[MACE-MPA-0 (machine-learned potential)] ceria (CeO₂) in Fm3̄m: mean atomic volume = 13.6 Å^3/atom [lab value: volume = 13.19 Å³/atom (295 K, diffraction)]
[GGA-PBEsol] LiAu₂ in Fd3̄m: E_form = -0.31 eV/atom
[MACE-MPA-0 (machine-learned potential)] Lu₆InPbC₂ in P4/mmm, 2/2 superlattice: mean atomic volume = 22.0 Å^3/atom
[SCAN0] Ca₂CdZnSe₂S₂ in Pm, 2/2 superlattice: theoretical band gap = 3.49 eV
[SOGGA] Ti₄ZnGaN₂ in P6̄m2, 1/1 superlattice: E_form = -1.27 eV/atom
[MACE-MPA-0 (machine-learned potential)] LaCeAu₂Sb₂Bi₂ in Pmm2, 1/1 superlattice: elastic Debye temperature θ_D = 180.6 K
[HSE] Cd2MgSe2Te in Imm2: theoretical band gap = 1.79 eV
[PET-OMat-S (machine-learned potential)] ZrNiCuAl in P3̄m1: bulk elastic modulus = 133 GPa
[GGA-PBEsol] MnNi4Cu3 in P4/mmm: magnetic moment per atom = 0.40 μ_B/atom
[PBEsol+DMFT] Hf₂TaNbMn₄ in P4/mmm, 1/1 superlattice: maximum dynamically screened moment of a d shell in the paramagnetic state = 0.352 Bohr magnetons, maximum equal-time d-shell moment = 1.900 Bohr magnetons, mass enhancement m*/m = 1.370
[mBEEF] InSb₂Se, free-standing 2D crystal: density of electronic states g(E) within roughly 0.2 eV on either side of the Fermi level = 0.577 states/eV per atom
[PBEsol+DMFT] Ca₄Co₃Ir₃Pb₂ in R3̄m, 1/1 superlattice: maximum dynamically screened moment of a d shell in the paramagnetic state = 0.758 Bohr magnetons, maximum equal-time d-shell moment = 1.523 Bohr magnetons, mass enhancement m*/m = 2.022